{"formula": "Ta3WVC5", "sg": "R3m, rhombohedral", "xc": "PET-OMat-S (machine-learned potential)", "remark": "without LO-TO splitting", "highest phonon wavenumber at q = 0 (without LO–TO splitting) [cm⁻¹]": 656}
{"formula": "CaHgOS", "sg": "P63mc, hexagonal", "case": "+1.6% biaxial strain in the (0001) plane", "xc": "DFT-PBEsol", "remark": "without LO-TO splitting", "highest phonon wavenumber at q = 0 (without LO–TO splitting) [cm⁻¹]": 504}
{"formula": "1T-stannic sulfide", "case": "+3% biaxial strain in the (0001) plane, other dimensions held", "xc": "PBEsol+D3(BJ)", "remark": "without LO-TO splitting", "highest phonon wavenumber at q = 0 (without LO–TO splitting) [cm⁻¹]": 316, "experimental value": "unstrained SnS2 (P-3m1): highest zone-centre phonon = 339 cm⁻¹ (single crystal, room-temperature far-infrared reflectivity)"}
{"formula": "Ni3Cu3Sn2", "sg": "R-3m", "xc": "PET-OMat-S (machine-learned potential)", "remark": "without LO-TO splitting", "highest phonon wavenumber at q = 0 (without LO–TO splitting) [cm⁻¹]": 221}
{"formula": "ScCd", "sg": "Pm-3m, cubic", "case": "on the lattice of AuCd", "xc": "DFT-PBEsol", "remark": "without LO-TO splitting", "highest phonon wavenumber at q = 0 (without LO–TO splitting) [cm⁻¹]": 226}
{"formula": "La2Sn", "sg": "P63/mmc, hexagonal", "xc": "PET-OMat-S (machine-learned potential)", "remark": "without LO-TO splitting", "highest phonon wavenumber at q = 0 (without LO–TO splitting) [cm⁻¹]": 132}
{"formula": "Sn2PbSeTe2", "sg": "P3m1", "xc": "SevenNet-0 (machine-learned potential)", "remark": "without LO-TO splitting", "highest phonon wavenumber at q = 0 (without LO–TO splitting) [cm⁻¹]": 152}
{"formula": "distrontium nitride", "sg": "R-3m, rhombohedral", "case": "+0.8% uniaxial strain along [0001]", "xc": "PET-OMAD-S (machine-learned potential)", "remark": "without LO-TO splitting", "highest phonon wavenumber at q = 0 (without LO–TO splitting) [cm⁻¹]": 350}
{"formula": "Ba2ZrTiO6", "sg": "Fm-3m, cubic", "case": "started as Fm-3m", "xc": "DFT-PBEsol", "remark": "without LO-TO splitting", "highest phonon wavenumber at q = 0 (without LO–TO splitting) [cm⁻¹]": 770}
{"formula": "rocksalt lead monoselenide", "xc": "DFT-r2SCAN", "remark": "without LO-TO splitting", "highest phonon wavenumber at q = 0 (without LO–TO splitting) [cm⁻¹]": 32, "experimental value": "zone-centre TO phonon = 44 cm⁻¹ (NaCl type, 77 K)"}
{"formula": "SiGe", "sg": "P3m1", "xc": "GFN1-xTB (tight binding)", "remark": "without LO-TO splitting", "highest phonon wavenumber at q = 0 (without LO–TO splitting) [cm⁻¹]": 387, "experimental value": "Si0.5Ge0.5 (diamond-type random alloy, Fd-3m): highest zone-centre phonon = 490 cm⁻¹ (film, 300 K, Raman scattering)"}
{"formula": "wurtzite cadmium(II) selenide", "sg": "P63mc, hexagonal", "case": "+3% uniaxial strain along [0001]", "xc": "DFT-PBE", "remark": "without LO-TO splitting", "highest phonon wavenumber at q = 0 (without LO–TO splitting) [cm⁻¹]": 166}
{"formula": "zirconium titanate", "sg": "I-4m2, tetragonal", "case": "+1% uniaxial strain along [110]", "xc": "SevenNet-l3i5 (machine-learned potential)", "remark": "without LO-TO splitting", "highest phonon wavenumber at q = 0 (without LO–TO splitting) [cm⁻¹]": 633, "experimental value": "unstrained ZrTiO4 (zirconium titanate, Zr/Ti disordered, Pbcn): highest zone-centre phonon = 790 cm⁻¹ (powder, Raman spectroscopy)"}
{"formula": "MgSiSb2", "sg": "I-42d, tetragonal", "xc": "DFT-PBEsol", "remark": "without LO-TO splitting", "highest phonon wavenumber at q = 0 (without LO–TO splitting) [cm⁻¹]": 337}
{"formula": "Ga4Al3As7", "sg": "Cm", "case": "Cm order with 48% unlike pairs", "xc": "MACE-MPA-0 (machine-learned potential)", "remark": "without LO-TO splitting", "highest phonon wavenumber at q = 0 (without LO–TO splitting) [cm⁻¹]": 333}
{"formula": "LiAgCu", "sg": "Imma, orthorhombic", "xc": "SevenNet-0 (machine-learned potential)", "remark": "without LO-TO splitting", "highest phonon wavenumber at q = 0 (without LO–TO splitting) [cm⁻¹]": 297}
{"formula": "barium boride", "sg": "Pm-3m, cubic", "case": "-1.5% biaxial strain in the (111) plane", "xc": "AM05", "remark": "without LO-TO splitting", "highest phonon wavenumber at q = 0 (without LO–TO splitting) [cm⁻¹]": 1175}
{"formula": "hexagonal gallium mononitride", "case": "+1.5% biaxial strain in the (11-20) plane", "xc": "PBE+D3", "remark": "without LO-TO splitting", "highest phonon wavenumber at q = 0 (without LO–TO splitting) [cm⁻¹]": 648, "experimental value": "unstrained GaN (P63mc): highest zone-centre phonon = 692 cm⁻¹ (300 K, inelastic x-ray scattering)"}
{"formula": "GaAlBi2", "sg": "P3m1, trigonal", "case": "-2.4% uniaxial strain along [0001]", "xc": "DFT-PBEsol", "remark": "without LO-TO splitting", "highest phonon wavenumber at q = 0 (without LO–TO splitting) [cm⁻¹]": 288}
{"formula": "Sr2TiBiO6", "sg": "P4/mmm, tetragonal", "xc": "SevenNet-0 (machine-learned potential)", "remark": "without LO-TO splitting", "highest phonon wavenumber at q = 0 (without LO–TO splitting) [cm⁻¹]": 719}
{"formula": "W2ZrTiN4", "sg": "Pmm2", "xc": "PET-OMat-S (machine-learned potential)", "remark": "without LO-TO splitting", "highest phonon wavenumber at q = 0 (without LO–TO splitting) [cm⁻¹]": 620}
{"formula": "BaCaCu2Si2", "sg": "Pmm2", "xc": "PET-MAD-S 1.6 (machine-learned potential)", "remark": "without LO-TO splitting", "highest phonon wavenumber at q = 0 (without LO–TO splitting) [cm⁻¹]": 328}
{"formula": "In2AlN3", "sg": "Imm2", "xc": "SevenNet-l3i5+D3(BJ) (machine-learned potential)", "remark": "without LO-TO splitting", "highest phonon wavenumber at q = 0 (without LO–TO splitting) [cm⁻¹]": 678}
{"formula": "GaScO3", "sg": "R32, rhombohedral", "case": "on the lattice of GaAlO3", "xc": "DFT-PBEsol", "remark": "without LO-TO splitting", "highest phonon wavenumber at q = 0 (without LO–TO splitting) [cm⁻¹]": 805}